{"formula": "CaF2-type cobalt disilicide", "xc": "r2SCANh", "volume [Å³/atom]": 12.4, "expt.": "volume 12.87 Å³/atom (diffraction)"}
{"formula": "Ba3Bi2TeO9", "sg": "P-3c1, trigonal", "xc": "optB86b-vdW", "volume [Å³/atom]": 16.5, "expt.": "volume 16.41 Å³/atom (diffraction)"}
{"formula": "EuCd2P2", "sg": "P-3m1, trigonal", "xc": "PBEsol", "volume [Å³/atom]": 21.9}
{"formula": "rhombohedral SbI3", "sg": "R-3", "xc": "PBE", "volume [Å³/atom]": 49.3, "expt.": "volume 42.20 Å³/atom (diffraction)"}
{"formula": "LiYbW2O8", "sg": "P2/c, monoclinic", "xc": "PBE0", "volume [Å³/atom]": 12.1, "expt.": "volume 11.82 Å³/atom (diffraction)"}
{"formula": "niobium triselenide", "sg": "P21/m, monoclinic", "xc": "r2SCAN0", "volume [Å³/atom]": 22.4, "expt.": "volume 21.39 Å³/atom (diffraction)"}
{"formula": "marcasite-type OsP2", "sg": "Pnnm", "xc": "B3LYP", "volume [Å³/atom]": 15.2, "expt.": "volume 14.64 Å³/atom (diffraction)"}
{"formula": "AuGa2", "sg": "Fm-3m, cubic", "xc": "BLYP", "volume [Å³/atom]": 22.1, "expt.": "volume 18.57 Å³/atom (diffraction)"}
{"formula": "dolerophanite (copper(II) oxysulfate)", "xc": "vdW-DF-cx", "volume [Å³/atom]": 11.9, "expt.": "volume 11.94 Å³/atom (diffraction)"}
{"formula": "W10O29", "sg": "P2/m, monoclinic", "xc": "HSE06+D3", "volume [Å³/atom]": 13.5, "expt.": "volume 13.67 Å³/atom (diffraction)"}
{"formula": "iridarsenite (IrAs2)", "sg": "P21/c", "xc": "MS2", "volume [Å³/atom]": 17.2, "expt.": "volume 17.34 Å³/atom (diffraction)"}
{"formula": "Ta4AlC3", "sg": "P63/mmc", "xc": "PBE0", "volume [Å³/atom]": 12.6, "expt.": "volume 12.64 Å³/atom (293 K, diffraction)"}
{"formula": "strontium yttrium tantalate", "sg": "P21/c, monoclinic", "xc": "HSE06+D3", "volume [Å³/atom]": 13.7, "expt.": "volume 14.04 Å³/atom (293 K, diffraction)"}
{"formula": "PbCu2O2", "sg": "C2/c, monoclinic", "xc": "revTPSS", "volume [Å³/atom]": 14.5, "expt.": "volume 15.08 Å³/atom (diffraction)"}
{"formula": "C14 LaOs2", "xc": "PBE", "volume [Å³/atom]": 19.4, "expt.": "LaOs2 (Fd-3m): volume 19.29 Å³/atom (diffraction)"}
{"formula": "iodargyrite (silver(I) iodide)", "xc": "vdW-DF-cx", "volume [Å³/atom]": 34.2, "expt.": "volume 34.03 Å³/atom (diffraction)"}
{"formula": "rock-salt LaTe", "sg": "Fm-3m", "xc": "revPBE+D3", "volume [Å³/atom]": 32.4, "expt.": "volume 32.91 Å³/atom (diffraction)"}
{"formula": "caesium bismuth telluride", "sg": "C2/m, monoclinic", "xc": "HSE06", "volume [Å³/atom]": 37.9, "expt.": "volume 36.49 Å³/atom (293 K, diffraction)"}
{"formula": "Mn3O4", "sg": "I41/amd", "xc": "PBE", "volume [Å³/atom]": 11.3, "expt.": "volume 11.25 Å³/atom (295 K, diffraction)"}
{"formula": "hexagonal LaBr3", "sg": "P63/m", "xc": "PBE0", "volume [Å³/atom]": 31.7, "expt.": "volume 30.98 Å³/atom (diffraction)"}
{"formula": "cesium hexaiodotellurate", "sg": "Fm-3m, cubic", "xc": "BLYP", "volume [Å³/atom]": 56.0}
{"formula": "ferberite (iron(II) tungstate)", "sg": "P2/c, monoclinic", "xc": "B3LYP", "volume [Å³/atom]": 11.6, "expt.": "volume 11.13 Å³/atom (diffraction)"}
{"formula": "D022 vanadium trialuminide", "xc": "SCAN", "volume [Å³/atom]": 14.4}
{"formula": "Tm2S3", "sg": "Ia-3", "xc": "LAK", "volume [Å³/atom]": 25.0, "expt.": "volume 24.35 Å³/atom (diffraction)"}
{"formula": "gamma-cuprous iodide", "xc": "r2SCAN", "volume [Å³/atom]": 27.7, "expt.": "volume 27.74 Å³/atom (diffraction)"}
{"formula": "ErAu", "sg": "Pm-3m, cubic", "xc": "PET-OMat (a learned potential that was trained on PBE), at its own relaxed structure and not DFT's", "volume [Å³/atom]": 22.7, "expt.": "volume 21.94 Å³/atom (diffraction)"}
{"formula": "monoclinic Sr2CaWO6", "xc": "r2SCAN0", "volume [Å³/atom]": 13.7, "expt.": "volume 13.84 Å³/atom (293 K, diffraction)"}
{"formula": "AlO(OH)", "sg": "Pmn21", "xc": "SCAN", "volume [Å³/atom]": 7.0, "expt.": "volume 7.05 Å³/atom (diffraction)"}
{"formula": "Mn2ZnAs2", "sg": "P-3m1, trigonal", "xc": "r2SCAN+D4", "volume [Å³/atom]": 19.5, "expt.": "volume 19.13 Å³/atom (diffraction)"}
{"formula": "MnP-type NiSi", "sg": "Pnma", "xc": "PBE0", "volume [Å³/atom]": 11.8, "expt.": "volume 12.15 Å³/atom (diffraction)"}
{"formula": "CdI2-type titanium(IV) telluride", "xc": "r2SCAN", "volume [Å³/atom]": 29.6, "expt.": "volume 26.76 Å³/atom (diffraction)"}
{"formula": "gold trichloride", "sg": "P21/c, monoclinic", "xc": "PBE+D3", "volume [Å³/atom]": 26.7, "expt.": "volume 26.81 Å³/atom (diffraction)"}